Simulation summary

compound  symmetry  system  functional  remark  result  observed
FeSO4F  C2/c  Ni substituting for Fe, 1 in 4  PBEsol  not the ground state  largest spin moment on one atom 3.931 μB  -
CrSeBr  #156  2D slab, number of layers: 3  rVV10+SOC  -  largest spin moment on one atom 3.020 μB; largest orbital moment on one atom, in size 0.003 μB  -
CuSiO3  Pmma  -  vdW-DF2  not the ground state  largest spin moment on one atom 0.619 μB  -
TaMoS₃Se  #1  Cr_Mo (next to 3 S and 3 Se), 1/4 substitution  HSE06  -  largest spin moment on one atom 2.711 μB  -
AgMnBr3  C2/m  (010) surface, 12.2 Å film  r2SCAN+rVV10  doubtful: the result may have an error that comes from the set-up or the analysis  largest spin moment on one atom 4.619 μB  -
Sr2MnWO6  P21/c  -  r²SCAN  not the ground state  largest spin moment on one atom 4.308 μB  ordered moment = 4.54 μB (for Mn, 2.4 K, neutron powder diffraction)
Cs₂NaCrF₆  #225  -  TM  -  largest spin moment on one atom 2.786 μB  -
NiC₄N₆  #136  -  PBEsol  -  largest spin moment on one atom 1.551 μB  NiC4N6 (Pnnm): ordered moment = 2.21 μB (for Ni, neutron powder diffraction)